Calculated properties

* ordered YW0.5Mo0.5 [P4mm, #99]: PET-OMat-S (machine-learned potential) bulk modulus B0 74 GPa
* Ti2SSe2Te [P3m1, #156]: r²SCAN DOS within ~0.2 eV of EF 0.321 states/eV per atom
* nickel tin nitride (Ni3SnN) [Pm-3m, #221], -3% biaxial strain in the (111) plane: HSE06 (remark: doubtful: the k-mesh, or the interpolation on it, may be too coarse; without LO-TO splitting) highest optical phonon frequency at Γ 558 cm⁻¹
* Ti3NbCo4Ni2Al2 [Cm, #8]: r²SCAN mean bond length at the Ti site for 8-fold coordination 2.529 angstrom, mean bond length at the Nb site for 8-fold coordination 2.556 angstrom
* lanthanum copper phosphide (LaCuP) [P63/mmc, #194]: WC ΔHf -1.05 eV per atom
* Mg2LuZn4 intermetallic [I4/mmm, #139]: r2SCAN+rVV10+SOC cell volume per atom 17.5 A^3/atom
* CsBaSrO6I [R3, #146]: PBEsol (remark: doubtful) average nearest-neighbor distance 2.129 angstrom, cell length a 6.104 angstrom
* CoPS [P213, #198]: HLE16 (remark: doubtful) average electronic part of the relative permittivity 24.33, long-wavelength refractive index n∞ averaged over polarisation directions 4.933
* sodium oxide (NaO) [C2/m, #12]: HSE06 computed band gap 4.06 eV
* double perovskite K2LiAlH6, at 1.5 GPa: QSGW computed band gap 5.82 eV
* NiAs-type SnCu, +2.4% biaxial strain in the (10-10) plane: HSE06 (remark: doubtful: the k-mesh, or the interpolation on it, may be too coarse) DOS within ~0.2 eV of EF 0.290 states/eV per atom, Fermi-surface average of vF 12.66 10⁵ m/s
* gallium aluminum nitride (GaAl2N3) [Imm2, #44]: DD-RSH-CAM computed band gap 5.36 eV [experiment: GaAl2N3 (alloy, P63mc): band gap = 4.87 eV (film, optical transmittance and reflectance)]
* sodium indium iodide (Na3InI6) [R-3, #148]: PBEsol average electronic part of the relative permittivity 4.337, long-wavelength refractive index n∞ averaged over polarisation directions 2.083
* Ta3Tl intermetallic [P4/mmm, #123], at 4.5 GPa: HISS (remark: without LO-TO splitting) highest optical phonon frequency at Γ 198 cm⁻¹
* rubidium strontium tin selenide (Rb2SrSn2Se4) [C2/m, #12]: PBEsol ΔHf -1.06 eV per atom
* InGa2BSb4 [Pm, #6], +3% biaxial strain in the (001) plane, other dimensions held: AM05 (remark: doubtful: the average over energy may be far from the value at the Fermi level itself, and can even change the other way) DOS within ~0.2 eV of EF 0.071 states/eV per atom
* magnesium tin oxide (Mg2SnO4) [Imma, #74]: r²SCAN cell volume per atom 11.4 A^3/atom
* Li2ScO2F [P-3m1]: PBEsol cell volume per atom 9.6 A^3/atom
* WTiAl10 [P312]: WC DOS within ~0.4 eV of EF 0.511 states/eV per atom
* Ti3TaAl2N2 [P3m1]: PET-MAD-S 1.6 (machine-learned potential) bulk modulus B0 148 GPa
* In6AlAs6Sb [R3m, #160], at 1 GPa: PBEsol lowest optical-branch frequency at the BZ center (negative for an imaginary mode) 22.68 cm⁻¹
* CdYSn2 intermetallic [P4/mmm, #123]: SCAN DOS within ~0.2 eV of EF 0.391 states/eV per atom, Fermi-surface average of vF 8.117 10⁵ m/s
* GaInNAs [Pmn21]: PBEsol ΔHf -0.14 eV per atom
* 3R-NbS2, +1.5% shear strain between [11-20] and [0001]: rVV10 lowest optical-branch frequency at the BZ center (negative for an imaginary mode) 202.0 cm⁻¹